First-principles data

Sr5InGa5 in P-6m2, no. 187, La on the Sr site (La_Sr) (5-fold site), 1 of 15 replaced
functional: PBEsol
substitution energy: -0.38 eV

AgIn4 in I4/m, (110) surface, 4.9 Å film
functional: r2SCAN
remark: doubtful: the k-mesh, or the interpolation on it, may be too coarse
density of states within about 0.2 eV of the Fermi level: 0.293 states/eV per atom

Sc2SbTe in R3m, (11-20) surface, 6.0 Å film
functional: MS0
density of states within about 0.2 eV of the Fermi level: 0.581 states/eV per atom

HfPd2In in P4/mmm, no. 123
functional: OFR2
theoretical band gap: 0.00 eV
observed: HfPd2In (Heusler, Fm-3m): band gap 0 eV (a metal, no gap)

CuPbAsS3 in Pmn21, neutral H interstitial, 24-atom cell
functional: PBEsol
theoretical gap between filled and empty levels: 0.060 eV

Hf5S3Se5Te2 in P3m1, no. 156, neutral Se-on-S antisite (Se_S) (site 3 of 3), 45-atom simulation cell, with respect to the elemental phases
functional: rev-vdW-DF2
remark: doubtful: it includes the strain energy of another functional's geometry
formation energy: 0.50 eV

Pd2CoCuIn8 in I4/mmm, no. 139
functional: HSE12s
density of states within about 0.4 eV of the Fermi level: 0.350 states/eV per atom
highest zone-centre vibration of the computed cell: 201.4 cm⁻¹

caesium borohydride, thin film exposing the (001) face, ≈14-Å-thick layer with the outermost H substituted by Cl, indices in the ordered crystal's lattice basis
functional: r2SCAN
electron affinity: 2.91 eV

BiSb3Se4Te2 in Cm, S substituting for Se (site 2 of 4), 1 in 12
functional: HSE06+D3(BJ)
remark: doubtful: it includes the strain energy of another functional's geometry
substitution energy: 0.02 eV

Ru2Co3NiAl6 in Pmmm, neutral Al vacancy (next to 6 Al, 4 Co, 2 Ni and 2 Ru), 24-atom cell, from the pure elements
functional: r2SCAN
formation energy: 3.86 eV

Cs3RbKNaAs2 in P3m1, no. 156
functional: PET-OMat-S (machine-learned potential)
volume: 43.5 Å³/atom

MnCuGa in P-6m2, no. 187, (11-20) slab, d_slab = 4.1 Å
functional: PBEsol
mean distance to the nearest neighbour: 2.533 Å
distance between the film's outermost nuclei: 2.467 Å
shortest distance between two atoms: 2.511 Å

YAuO in P4/nmm, (100) surface, 3.8 Å film
functional: PBEsol
theoretical smallest direct gap: 2.188 eV

Sr3TaTi2O9 in P-3m1, no. 164
functional: r²SCAN+D3(BJ)-ATM
density of states within about 0.4 eV of the Fermi level: 0.203 states/eV per atom

WRhPt in Imm2, no. 44, (010) slab, d_slab = 9.7 Å
functional: HSE12s
work function: 4.84 eV

bismuth dioxide in Pnna, no. 52, Ge on the Bi site (Ge_Bi) (site 1 of 2), 1 of 16 replaced
functional: HSE06
theoretical widest gap near the Fermi level: 1.804 eV
theoretical gap between filled and empty levels: 0.000 eV
observed: undoped BiO2 (C2/c): optical gap 2.0 eV (at an unstated temperature)

Cr2InCl6 in P-31m, no. 162, (11-20) slab, d_slab = 12.4 Å
functional: HSE06
ionization potential: 6.89 eV

HfP2O6Cl2 in P-3m1
functional: SCAN+rVV10
hole mass (harmonic mean over directions): 4.756 m_e

Heusler VNi2Ga, Mo on the vanadium site (Mo_V), 1 of 8 replaced
functional: PBEsol
density of states within about 0.4 eV of the Fermi level: 1.028 states/eV per atom

In5SnSe6 in Cm, no. 8, far configuration
functional: PBEsol
remark: doubtful
interaction energy of the pair (negative for attraction): 0.770 eV

CmPd3 in Pm-3m, no. 221, (111) slab, d_slab = 9.4 Å
functional: HSE06
remark: not the ground state
work function: 3.80 eV

InGaAl2P4 in Amm2, no. 38, Ti on the In site (Ti_In), 1 of 4 replaced
functional: PBEsol
net spin moment of the cell: 1 μB
largest spin moment on one atom: 0.639 μB

Ag2VAsO6 in P-1, no. 2, Cd on the Ag site (Cd_Ag) (3-fold site), 1 of 8 replaced
functional: r2SCAN
net spin moment of the cell: 1 μB
largest spin moment on one atom: 0.654 μB

SrAgCu, thin film exposing the (11-20) face, roughly 11 Å in thickness, outermost Ag sites occupied by Cd
functional: PBEsol
work function: 3.43 eV